A 2D sheet of ordered Hf0.75Ti0.25Se2 was studied in DFT-PBE, where its calculated gap between filled and empty levels equals 0.198 eV and its calculated widest gap near the Fermi level equals 0.201 eV.

Within DFT-PBEsol, substitutional zinc on the platinum site in Ti2VPt (Fm-3m) (site fraction 1/8) is found to have a lattice constant a of 6.169 Å, a mean distance from the doped site to its 8 nearest neighbours of 2.650 Å and a change in volume per atom of 0.262 %.

WMo2 (Fmmm) was studied in MACE-MPA-0 (machine-learned potential), where its formation energy equals 0.00 eV per atom.

ordered Ta0.75Nb0.25NO (P1) was studied in HSE06@PBE, where its calculated band gap equals 3.38 eV.

Al3In3P5As (P1) was studied in PET-OMAD-S (machine-learned potential), where its longitudinal speed of sound in a polycrystal equals 5.442 km/s, its transverse speed of sound in a polycrystal equals 2.934 km/s and its elastic Debye temperature equals 342.1 K.

Within DFT-PBEsol, a neutral oxygen vacancy (next to 2 Nb) in CsNbWO6 (Imma) (vs. pure elements, 36 atoms/cell) is found to have a formation energy of 5.45 eV.

Nb3Mo3Al2C4 (P-3m1) was studied in DFT-r2SCAN, where its lattice constant a equals 3.074 Å and its lattice constant c equals 18.91 Å.

A sheet of MoSSe (P63mc) (3 layers) was studied in PBE+D3(BJ) (remark: doubtful), where its ionization energy equals 3.83 eV.

Within r2SCAN+D3(BJ), AgCl (F-43m) is found to have a volume of 26.3 Å³ per atom. In the lab, AgCl (Fm-3m) shows a volume of 21.33 Å³/atom (diffraction).

a (100)-oriented GeSiN2O surface (P21) (14.5 Å slab) was studied in revPBE (remark: doubtful: it includes the strain energy of another functional's geometry), where its surface energy equals 1.56 J/m².

Within DFT-PBEsol, the (11-20) surface of Cr2Te3 (R-3) (6.8 Å film) is found to have a work function of 4.91 eV.

Within DFT-PBEsol, Ag5PdSn2 (Pmm2) is found to have a density of states within about 0.4 eV of the Fermi level of 0.307 states/eV per atom.